With PBE+U, we obtain for NaLi5Mn3F18 [C2] a largest local magnetic moment (spin contribution) of 2.970 Bohr magnetons. With vdW-DF-C09, we obtain for wurtzite BeTe a V/N of 22.4 Å³/atom. With PBEsol, we obtain for CuCoAl [Pmmm] (on the lattice of CuRhAl) a N(E) within ~0.2 eV of EF of 0.667 states/eV per atom, a Fermi velocity averaged over the Fermi surface of 4.208 10⁵ m/s, a Voigt–Reuss–Hill shear modulus of 45.33 GPa, a Hill-averaged Young's modulus of 111.5 GPa, a largest local magnetic moment (spin contribution) of 0.000 Bohr magnetons and a Poisson's ratio (Voigt–Reuss–Hill average) of 0.230. Calculations on the Ti-W compound TiW [Pmmn] with PBEsol yield a V/N of 16.0 Å³/atom. Calculations on a sheet of HfZrSe4 (-1.2% uniaxial strain in its plane, at right angles to a shortest lattice vector) with PBE yield an E_vac − E_VBM of 5.36 eV. Calculations on a sheet of ZrPbS2Se2 with LDA yield a calculated energy band gap of 0.00 eV. Calculations on Cu2FeSnSe4 (copper iron tin selenide) [I-42m] with PBE yield a N(E) within ~0.2 eV of EF of 0.402 states/eV per atom, a spin polarisation of the electronic states near the Fermi level of -46.28 % and a largest local magnetic moment (spin contribution) of 3.038 Bohr magnetons. With PBE, we obtain for K3PtO2 (potassium platinum oxide) [P4_2/mnm] (constrained to the Rb3PtO2 lattice) an average distance from each atom to its closest neighbor of 2.416 Å and a mean first-shell distance at the K site of 2.918 Å. With PBEsol, we obtain for ScInN2 [R-3m] (+1% biaxial strain in the (0001) plane) a lowest zone-center optical phonon frequency (negative if imaginary) of 129.6 cm-1. Calculations on the Fe-Co-Pd compound Fe2CoPd [P2/m] with PET-OMat-S (machine-learned potential) yield a Voigt–Reuss–Hill shear modulus of 58.50 GPa, a Hill-averaged Young's modulus of 156.7 GPa, a Poisson's ratio (Voigt–Reuss–Hill average) of 0.339, a longitudinal sound velocity vl (polycrystalline) of 5.134 km s⁻¹, an isotropic aggregate VS of 2.533 km s⁻¹ and a θD from the mean sound velocity of 363.7 K. With HSE06@PBE, we obtain for Ga4AlP5 [Cm] (-1% biaxial strain in the (001) plane) a calculated energy band gap of 2.20 eV. With MACE-MPA-0 (machine-learned potential), we obtain for RuCoNiGe6 [P3m1] a Voigt–Reuss–Hill shear modulus of 30.90 GPa, a Hill-averaged Young's modulus of 85.46 GPa, an elastic tensor component C11 of 155.3 GPa, an elastic tensor component C12 of 98.46 GPa, an elastic tensor component C13 of 103.8 GPa and an elastic tensor component C33 of 172.0 GPa. With PBEsol, we obtain for Cd2SSe [P3m1] (-1% biaxial strain in the (0001) plane) a harmonic average of the effective mass of holes over crystal directions of 0.215 mₑ, an energy difference ΔE with respect to the unstrained lattice of 1.549 meV/atom and an avg. in-plane stress (+ = tension) of -0.911 GPa. With LDA, we obtain for B8N7Sb [Fmm2] a calculated direct band gap of 1.456 eV. With PET-OMat-S+D3(BJ) (machine-learned potential), we obtain for Mg7SeTe6 [R-3m] a V/N of 24.6 Å³/atom. Calculations on CaCNSb [R3m] (at 0.5 GPa) with MACE-MPA-0 (machine-learned potential) (remark: without LO-TO splitting) yield a highest Γ-point phonon frequency of 1775 cm-1. With PBEsol, we obtain for Hf2ZrTi2N5 [I4/mmm] (+1.5% biaxial strain in the (001) plane) a N(E) within ~0.2 eV of EF of 0.415 states/eV per atom, an energy difference ΔE with respect to the unstrained lattice of 9.431 meV/atom and an avg. in-plane stress (+ = tension) of 9.280 GPa. Calculations on Hf2ZrNbO8 (hafnium zirconium niobium oxide) [P-4m2] with SevenNet-l3i5 (machine-learned potential) yield a V/N of 11.4 Å³/atom. With PBEsol, we obtain for Pt6GeSi2 [P31m] (at 4 GPa) a V/N of 14.5 Å³/atom. With PET-OMat-S (machine-learned potential), we obtain for In5GaP6 (indium gallium phosphide) [P3m1] a V/N of 25.5 Å³/atom. Calculations on LuPtSn [P-62m] with PBE yield a V/N of 21.3 Å³/atom. Calculations on AlGaO3 (aluminum gallium oxide) [R3c] with SCAN yield a calculated energy band gap of 4.58 eV. In the lab, AlGaO3 (alloy, R-3c) shows a band gap of 6.45 eV (film, XPS energy-loss onset). With PBE+D3(BJ), we obtain for ZrPtSe4 (zirconium platinum selenide) [P2/c] (biaxial ε∥ = -0.5%, (100) plane) a cell length a of 5.952 Å, a b-axis length of 7.102 Å, a c of 6.364 Å, a theoretical density of 7.439 g/cm^3, an average distance from each atom to its closest neighbor of 2.567 Å and a distance from platinum to the closest atom in its first coordination shell of 2.525 Å. With PBE+D3(BJ), we obtain for Ta2Nb2S5Te3 [Cm] a theoretical density of 7.128 g/cm^3, an average distance from each atom to its closest neighbor of 2.539 Å, a cell length a of 26.16 Å, a b-axis length of 3.350 Å, a c of 5.936 Å and a lattice angle β of the conventional cell of 102.4 °. With MACE-MPA-0 (machine-learned potential), we obtain for Co3Ni2Si10 (cobalt nickel silicide) [R-3m] (under biaxial strain of -2.4% in the (11-20) plane, other dimensions fixed) an energy difference ΔE with respect to the unstrained lattice of 22.09 meV/atom and an avg. in-plane stress (+ = tension) of -11.98 GPa. With r2SCAN, we obtain for MnSiO3 [R-3] a largest local magnetic moment (spin contribution) of 4.486 Bohr magnetons. With PBEsol+D3(BJ), we obtain for HgCd3S2Se2 [Pmm2] a lowest zone-center optical phonon frequency (negative if imaginary) of 11.61 cm-1. Calculations on Lu2GaAlO6 (lutetium gallium aluminum oxide) [R3] with SevenNet-l3i5 (machine-learned potential) yield a Voigt–Reuss–Hill shear modulus of 69.72 GPa, a Hill-averaged Young's modulus of 184.9 GPa, an elastic tensor component C11 of 297.4 GPa, an elastic tensor component C12 of 152.9 GPa, an elastic tensor component C13 of 109.6 GPa and an elastic tensor component C33 of 267.6 GPa. Calculations on ε-Ag3Sn [Pmmn] (+2.25% uniaxial strain along [100]) with PET-OMat-S (machine-learned potential) yield a V/N of 19.5 Å³/atom. Measurements on unstrained Ag3Sn (Pmmn) find a volume of 18.49 Å³/atom (diffraction). With PBEsol, we obtain for Cd2Zn2S3Se [P3m1] (under uniaxial strain of +1.2% in the [1-100] direction) a V/N of 22.8 Å³/atom. Calculations on K2TaCl6 (potassium tantalum chloride) [Fm-3m] with PBEsol yield a N(E) within ~0.2 eV of EF of 0.786 states/eV per atom. Calculations on CuBSe2 [P3m1] with PBE yield a N(E) within ~0.2 eV of EF of 0.259 states/eV per atom and a Fermi velocity averaged over the Fermi surface of 3.527 10⁵ m/s.